Formula, Space group, Case, Functional, Remark, Result, experiment
β-tin, -, (001)-plane biaxial strain: +1%, DFT (PBE), -, density of states within about 0.2 eV of the Fermi level 0.474 states/eV per atom; mean Fermi velocity 12.81 10⁵ m/s, -
Nb2VN3, "P-6m2, No. 187", -, DFT (PBEsol), -, "density of states within about 0.2 eV of the Fermi level 0.146 states/eV per atom; Drude plasma energy (mean over directions) 1.679 eV; Drude plasma energy (in the basal plane) 1.858 eV; Drude plasma energy (along c) 1.247 eV; resistivity times mean free path, ρλ (mean over directions) 50.70 10⁻¹⁶ Ω m²; resistivity times mean free path, ρλ (in the basal plane) 41.18 10⁻¹⁶ Ω m²", -
Mg2Ni3N, R-3m, -, DFT (PBEsol), -, formation energy 0.12 eV/atom, -
AlBN2, "P3m1, No. 156", -1.5% [1-100] uniaxial strain, DFT (PBEsol), -, bulk modulus 259 GPa, -
LuAuGe, "P63mc, No. 186", (0001)-plane biaxial strain: +4.5%, PET-OMAD-S (machine-learned potential), -, "energy relative to the unstrained cell 53.30 meV/atom; mean in-plane stress, positive in tension 9.012 GPa", -
ordered Ga0.5Al0.5P, "R3m, No. 160", -, DFT (PBEsol), -, transverse speed of sound in a polycrystal 3.890 km/s; elastic Debye temperature 471.9 K, -
ordered Sc0.5In0.5N, "P3m1, No. 156", (0001)-plane biaxial strain: -3%, PET-MAD-S 1.6 (machine-learned potential), -, "energy relative to the unstrained cell 17.36 meV/atom; mean in-plane stress, positive in tension -6.553 GPa", -
cubic gallium antimonide, -, (110)-plane biaxial strain: +2%, PET-MAD-S 1.6 (machine-learned potential), -, "energy relative to the unstrained cell 7.308 meV/atom; mean in-plane stress, positive in tension 1.971 GPa", -
SiSn, P-6m2, -, DFT (PBEsol), -, volume 26.8 Å³/atom, -
cuprite cuprous oxide, -, -, DFT (r2SCAN), -, electron effective mass 0.92 m_e, "electron mass = 0.99 m_e (cuprite, polaron mass, uncorrected)"
Cd2ZnSe3, "I-4m2, No. 119", -, PBE0@PBE, -, calculated smallest direct gap 2.327 eV, "Cd2ZnSe3 (alloy, P63mc): band gap = 1.99 eV (295 K, photoluminescence)"
CuAl3, Pm-3m, -, DFT (PBEsol), -, volume 14.8 Å³/atom, -
Mo2RuCu, "P4mm, No. 99", in the unit cell of Ti2RuCu, DFT-LDA, -, density of states within about 0.2 eV of the Fermi level 1.080 states/eV per atom; mean Fermi velocity 2.440 10⁵ m/s, -
TiMoCu2, "P4mm, No. 99", -, MACE-MPA-0 (machine-learned potential), doubtful: the cell is unstable against strain in DFT, elastic constant C11 156.2 GPa; elastic constant C12 164.3 GPa; elastic constant C13 136.7 GPa; elastic constant C33 285.4 GPa; elastic constant C44 55.26 GPa, -
indium, "I4/mmm, No. 139", -, DFT (PBEsol), -, "resistivity times mean free path, ρλ (in the basal plane) 6.638 10⁻¹⁶ Ω m²; resistivity times mean free path, ρλ (along c) 7.546 10⁻¹⁶ Ω m²", -
NbRu2Al, "Fm-3m, No. 225", -, PET-OMAD-S (machine-learned potential), -, volume 14.3 Å³/atom, volume = 14.43 Å³/atom (diffraction)
beta-lithium antimonide, -, -0.8% [110] uniaxial strain, DFT (PBE), -, volume 17.6 Å³/atom, unstrained Li3Sb (Fm-3m): volume = 17.75 Å³/atom (diffraction)
RuIrAgTi, P3m1, -, DFT (r2SCAN), -, formation energy 0.10 eV/atom, -
V3HfCN3, "P4mm, No. 99", in the unit cell of Ti3HfCN3, DFT (PBEsol), -, magnetic moment 0.08 μB/atom, -
rhombohedral perovskite lanthanum aluminate, -, (0001)-plane biaxial strain: +0.5%, PBE+D3(BJ), -, volume 11.0 Å³/atom, unstrained LaAlO3 (R-3c): volume = 11.05 Å³/atom (diffraction)
Y2C, R-3m, at 6 GPa, PET-OMAD-S (machine-learned potential), -, volume 20.1 Å³/atom, Y2C (R-3m) at ambient pressure: volume = 22.71 Å³/atom (diffraction)
HfAu2Al, "Fm-3m, No. 225", -, DFT (PBEsol), without LO-TO splitting, highest zone-center phonon 199 cm-1, -
LaB6, Pm-3m, at 5 GPa, PW91, -, density of states within about 0.2 eV of the Fermi level 0.127 states/eV per atom, -
yttrium tantalate, "I41/amd, No. 141", -, DFT (PBEsol), -, long-wavelength refractive index (mean over directions) 1.988; birefringence (extraordinary less ordinary index) 0.136, -
TaWSi, P3m1, -, DFT (PBEsol), -, density 13.39 g/cm³; mean distance to the nearest neighbour 2.555 Å; lattice constant a 3.161 Å; lattice constant c 5.630 Å; mean distance from the Si site to its 6 nearest neighbours 2.573 Å, -
ZrPtGe, "F-43m, No. 216", (111)-plane biaxial strain: -1%, PBE0@PBE, -, calculated band gap 2.04 eV, -
hexagonal vanadium diboride, -, under 15 GPa pressure, DFT (PBEsol), -, resistivity from phonons at 300 K (in the basal plane) 6.793 μΩ cm; resistivity from phonons at 300 K (along c) 5.111 μΩ cm; electron-phonon coupling constant λ 0.284; electrons' mean free path at 300 K 11.94 nm, "VB2 (P6/mmm) at ambient pressure: resistivity = 13 μΩ cm, resistivity = 13 μΩ cm (295 K, handbook value)"
CsO3Br, "R3m, No. 160", -, DFT (r2SCAN), -, density 4.316 g/cm³; mean distance to the nearest neighbour 1.982 Å; lattice constant a 6.507 Å; lattice constant c 8.208 Å; mean distance from the Cs site to its 9 nearest neighbours 3.273 Å, "a = 6.507, c = 8.232 Å"
LiF, Fm-3m, -, DFT (PBEsol), without LO-TO splitting, highest zone-center phonon 315 cm-1, highest zone-centre phonon = 305.2 cm⁻¹
AgCuAl, "P3m1, No. 156", -, DFT (PBEsol), -, resistivity at 300 K 6.7 μΩ cm, -
InAlN2, R3m, -, DFT-LDA, -, electron effective mass 0.15 m_e, -
graphite (C), P63/mmc, +0.5% biaxial strain in the (0001) plane, HSE03, -, calculated band gap 0.00 eV, "unstrained C (graphite, P63/mmc): band gap = 0.0 eV (0 K)"